First-principles data

rhombohedral Sn2C3 (R3m) was studied in rev-vdW-DF2, where its crystallographic density Dx equals 6.305 g/cc, its mean NN distance equals 1.949 angstrom, its lattice constant a equals 3.147 angstrom, its unit-cell parameter c equals 50.38 angstrom and its mean distance between the Sn site and its first-shell neighbors equals 2.119 angstrom.

Within PBE+D3(BJ), orthorhombic SnSSe (I212121) is found to have a crystallographic density Dx of 4.500 g/cc, a mean NN distance of 2.473 angstrom, a lattice constant a of 5.598 angstrom, a cell parameter along the b axis of 5.673 angstrom, a unit-cell parameter c of 10.68 angstrom and a shortest Sn nearest-neighbor distance of 2.433 angstrom.

trigonal PbOsPAs (P3m1) was studied in r2SCAN meta-GGA, where its crystallographic density Dx equals 8.415 g/cc, its mean NN distance equals 2.422 angstrom, its lattice constant a equals 3.712 angstrom, its unit-cell parameter c equals 8.325 angstrom and its mean distance d_avg of the 4 nearest atoms from the Os site equals 2.269 angstrom.

SiSn (F-43m) was studied in DFT (PBE), where its crystallographic density Dx equals 4.364 g/cc, its mean NN distance equals 2.627 angstrom, its lattice constant a equals 6.068 angstrom and its shortest Sn nearest-neighbor distance equals 2.627 angstrom.

CuF2 (Pbca) was studied in rVV10 (remark: not the ground state), where its crystallographic density Dx equals 5.001 g/cc, its mean NN distance equals 1.941 angstrom, its lattice constant a equals 4.733 angstrom, its cell parameter along the b axis equals 5.095 angstrom, its unit-cell parameter c equals 5.592 angstrom and its mean distance d_avg of the 4 nearest atoms from the Cu site equals 1.946 angstrom. In experiments on CuF2 (P21/c), the density is 4.85 g/cm³.

Within DFT (PBEsol), KAgAl2F8 (Cmmm) is found to have a crystallographic density Dx of 3.874 g/cc, a mean NN distance of 1.963 angstrom, a lattice constant a of 7.025 angstrom, a cell parameter along the b axis of 7.028 angstrom, a unit-cell parameter c of 6.127 angstrom and a mean distance d_avg of the 8 nearest atoms from the Ag site of 2.792 angstrom.

trigonal ZrReS3Te (P3m1) was studied in PBE+D3(BJ), where its crystallographic density Dx equals 6.668 g/cc, its mean NN distance equals 2.531 angstrom, its lattice constant a equals 3.398 angstrom, its unit-cell parameter c equals 12.48 angstrom and its mean distance d_avg of the 6 nearest atoms from the Zr site equals 2.719 angstrom.

Within DFT (PBE), monoclinic Ge3Se2O4 (C2) is found to have a crystallographic density Dx of 3.966 g/cc, a mean NN distance of 1.905 angstrom, a lattice constant a of 5.595 angstrom, a cell parameter along the b axis of 10.95 angstrom, a unit-cell parameter c of 6.014 angstrom and an angle between the a and c axes of the conventional cell of 91.30 degrees.

Within r2SCAN meta-GGA, orthorhombic La2FeO4 (Fmmm) (remark: not the ground state) is found to have a crystallographic density Dx of 6.824 g/cc, a mean NN distance of 2.148 angstrom, a lattice constant a of 5.392 angstrom, a cell parameter along the b axis of 5.667 angstrom, a unit-cell parameter c of 12.67 angstrom and a mean distance d_avg of the 4 nearest atoms from the Fe site of 1.956 angstrom.

trigonal Sn2VSe3Te3 (P3m1) was studied in PBE+D3(BJ), where its crystallographic density Dx equals 6.557 g/cc, its mean NN distance equals 2.739 angstrom, its lattice constant a equals 3.829 angstrom, its unit-cell parameter c equals 18.11 angstrom and its mean distance d_avg of the 6 nearest atoms from the Sn site equals 2.841 angstrom.

ilmenite-type LiTaO3 (R-3) was studied in DFT (PBE), where its crystallographic density Dx equals 6.781 g/cc, its mean NN distance equals 1.973 angstrom, its lattice constant a equals 5.258 angstrom, its unit-cell parameter c equals 14.48 angstrom and its mean distance d_avg of the 3 nearest atoms from the Ta site equals 1.926 angstrom. In the lab, LiTaO3 (R3c) shows a density of 7450 kg/m³ (single crystal, trigonal 3m).

Within DFT (PBE), monoclinic LiScAs2O7 (C2) is found to have a crystallographic density Dx of 3.650 g/cc, a mean NN distance of 1.775 angstrom, a lattice constant a of 6.890 angstrom, a cell parameter along the b axis of 8.677 angstrom, a unit-cell parameter c of 4.925 angstrom and an angle between the a and c axes of the conventional cell of 104.2 degrees. In experiments on LiScAs2O7 (C2), a = 6.79, b = 8.532, c = 4.845 Å (single crystal, 293 K, single-crystal X-ray diffraction, on the paper's own axes).